Simulation summary

Formula, Space group, Case, Method, Remark, c44 [GPa], Polycrystalline Poisson's ratio ν (Hill average), Longitudinal sound speed in the polycrystalline material [km/s], Polycrystalline transverse sound velocity [km/s], Elastic-constant Debye temperature T_D [K], expt.
Mn6 Zn7, "R-3m, no. 166", -, MACE-MPA-0 (machine-learned potential), not the ground state, 27.47, 0.246, 3.970, 2.305, 315.9, -
Rh, "Fm-3m, no. 225", -, LDA, -, 228.1, 0.264, 6.726, 3.810, 532.0, "C44 = 184.1 GPa (single crystal, 300 K), Poisson's ratio = 0.26 (fcc), longitudinal speed of sound = 6190 m/s, or 6.19 km/s, transverse speed of sound = 3465 m/s (polycrystal, 293 K), Debye temperature = 480 K (low-temperature value)"
Si2 Sn1 Zr5, "I4/mcm, no. 140", -, PET-OMat-S (machine-learned potential), -, 54.20, 0.273, 5.381, 3.007, 364.4, -
Eu1 Pt1, "P6_3/mmc, no. 194", -, PET-OMat-S (machine-learned potential), -, 31.67, 0.306, 3.125, 1.651, 185.4, -
Li1 Mg2 Sc2, "I4/mmm, no. 139", on the lattice of Mg2Sc2Cu, PET-OMat-S (machine-learned potential), -, 45.86, 0.352, 5.466, 2.610, 317.2, -
Ba9 C9 Se1 Te2, "P-62m, no. 189", -, SevenNet-l3i5 (machine-learned potential), -, 12.85, 0.342, 3.171, 1.553, 169.1, -
Cr3 Ga2, "P4/mbm, no. 127", -, MACE-MPA-0 (machine-learned potential), not the ground state, 133.8, 0.205, 5.635, 3.432, 468.2, -
Cl6 In2 K1 Ti1, "R3, no. 146", -, PET-OMat-S (machine-learned potential), -, 5.74, 0.398, 2.529, 1.042, 111.3, -
Mg2Hg2SSe3, R3m, -, PBEsol, -, 12.96, 0.368, 3.550, 1.623, 182.5, -
Gd3 O1 Zn1, "R-3m, no. 166", on the lattice of MgGd3O, SevenNet-0 (machine-learned potential), -, 28.21, 0.253, 3.067, 1.764, 204.0, -
Tl2VSCl5, I4mm, -, PET-MAD-S 1.6 (machine-learned potential), -, 14.69, 0.258, 2.809, 1.605, 180.6, -
Au2 In1 O4, "I4_1/a, no. 88", -, MACE-MPA-0 (machine-learned potential), -, 34.34, 0.349, 4.051, 1.950, 278.2, -